{"compound": "Sc₂HfNbO", "space_group": "P4/mmm", "method": "CHGNet 0.3.0 (machine-learned potential)", "C44 [GPa]": 33.22, "Poisson's ratio (Hill)": 0.395, "longitudinal sound velocity v_l (polycrystalline) [km/s]": 4.371, "isotropic aggregate V_S [km/s]": 1.823, "Debye temperature Θ_D from the average sound velocity [K]": 234.8}
{"compound": "ordered Si₀.₅Ge₀.₅O₂", "space_group": "Cc", "system": "ε_biax = +0.8% in the (001) plane", "method": "PBEsol", "mean atomic volume [Å^3/atom]": 16}
{"compound": "CaAu₂SiSTe₃", "space_group": "Cm", "method": "PBEsol", "mean atomic volume [Å^3/atom]": 28}
{"compound": "ordered CoSi₀.₇₅Ge₁.₂₅", "space_group": "P4̄3m", "method": "optB88-vdW", "density of states within about 0.4 eV of the Fermi energy [states/eV per atom]": 0.466}
{"compound": "ordered Zn₀.₅Hg₀.₅Se", "space_group": "Cm", "method": "PBEsol", "lowest zone-centre optic mode frequency (negative when imaginary) [cm-1]": 19.32}
{"compound": "ordered In₀.₅Al₀.₅P", "space_group": "P3m1", "system": "+3% biaxial strain parallel to (0001), zero out-of-plane strain", "method": "HSE06", "calculated electronic band gap [eV]": 2.1, "experiment": "In0.5Al0.5P (alloy, F-43m): smallest direct gap = 2.69 eV (film, 5 K)"}
{"compound": "ZrPbTeSe6", "space_group": "Cm", "method": "PBEsol", "ΔE_f [eV/atom]": -0.4}
{"compound": "Nb₆VAl", "space_group": "Cmmm", "method": "LDA (VWN)", "calculated electronic band gap [eV]": 0.0}
{"compound": "LaIrGa₃", "space_group": "I4mm", "method": "PBEsol", "basal-plane resistivity scaling figure of merit (ρ_0λ) [10⁻¹⁶ Ω m²]": 9.931, "ρ × λ parallel to the c axis [10⁻¹⁶ Ω m²]": 22.62, "Poisson's ratio (Hill)": 0.353, "longitudinal sound velocity v_l (polycrystalline) [km/s]": 3.930, "isotropic aggregate V_S [km/s]": 1.873, "Debye temperature Θ_D from the average sound velocity [K]": 233.3}
{"compound": "Al₄As₃Bi", "space_group": "P4̄3m", "method": "GW (G₀W₀@r2SCAN)", "calculated electronic band gap [eV]": 1.1}
{"compound": "La2P", "space_group": "I41/amd", "method": "HSE06", "C33 [GPa]": 62.59, "C44 [GPa]": 20.31, "Poisson's ratio (Hill)": 0.239, "longitudinal sound velocity v_l (polycrystalline) [km/s]": 4.007, "isotropic aggregate V_S [km/s]": 2.348, "Debye temperature Θ_D from the average sound velocity [K]": 239.0}
{"compound": "Sr₂HfSe₄", "space_group": "I4/mmm", "method": "r2SCAN", "ΔE_f [eV/atom]": -1.9}